First-principles data

When Al2TiN3 (Cmmm) (on the lattice of Sc2TiN3) is calculated with DFT-r2SCAN, the bulk modulus B is 110 GPa.
When L12 TiPt3 (Pm-3m) (-2% uniaxial strain along [110]) is calculated with DFT-r2SCAN, the strain energy per atom is 6.624 meV/atom and the σ (uniaxial, tension positive) is -7.345 GPa.
We ran PET-OMat-S (machine-learned potential) on YB2C (No. 51) (remark: without LO-TO splitting) and found that its highest Γ-point phonon frequency is 1366 cm^-1.
When Pt3Fe4 (No. 146) is calculated with DFT-r2SCAN, the elastic tensor component C13 is 129.1 GPa, the elastic tensor component C33 is 320.6 GPa, the elastic tensor component C44 is 42.08 GPa, the largest local spin magnetic moment μ_spin is 3.160 μB, the Poisson's ratio νH in the Hill approximation is 0.421 and the longitudinal wave velocity of the polycrystalline aggregate is 4.204 km s⁻¹.
We ran DFT-PBEsol on RuCo8 (No. 139) and found that its ΔEf is 0.11 eV atom⁻¹.
When HfO3 (No. 63) (ε_biax = -1% in the (010) plane) is calculated with HSE06+D3(BJ), the calculated band-gap energy is 5.16 eV.
When NiSi (No. 59) (shear strain of +2.4% between the [100] and [001] directions) is calculated with LAK, the calculated band-gap energy is 0.00 eV. Experimentally, unstrained NiSi (Pnma) has a band gap of 0 eV (a metal, no gap).
We ran DFT-PBEsol on Cu2CdPbSeS3 (No. 1) and found that its cell volume per atom is 22.3 Å3/atom.
When NiTiO3 (No. 146) is calculated with rigid-ion Morse (force field), the cell volume per atom is 10.4 Å3/atom. When NiTiO3 (R-3) is measured, the volume is 10.11 Å³/atom (diffraction).
We ran TPSS on hexagonal ZrO (No. 189) (5 GPa) and found that its calculated band-gap energy is 0.00 eV.
When W3NbSi8 (No. 65) is calculated with DFT-r2SCAN, the cell volume per atom is 13.7 Å3/atom.
We ran SCAN on LiMgFeO3 (Imm2) (+0.75% uniaxial strain along [001]) and found that its magnetic moment per atom is 0.00 μB/atom.